Computed values

With GFN1-xTB (tight binding), we obtain for SiGe (space group Pmm2, #25) (+3% biaxial strain in the (001) plane, other dimensions held) a frequency of the lowest Γ-point optical mode (negative values denote imaginary frequencies) of 64.46 cm⁻¹.
With DFT (PBE), we obtain for CuAu-ordered AlGaN2 (space group P-4m2) a frequency of the lowest Γ-point optical mode (negative values denote imaginary frequencies) of 249.9 cm⁻¹, an average ε∞ of 5.227, a static refractive index n(0) averaged over directions of 2.286 and an optical birefringence (extraordinary minus ordinary) of -0.007. In experiments on Al0.5Ga0.5N (alloy, P63mc), the electronic permittivity is 4.4 (film, in the basal plane, infrared ellipsometry).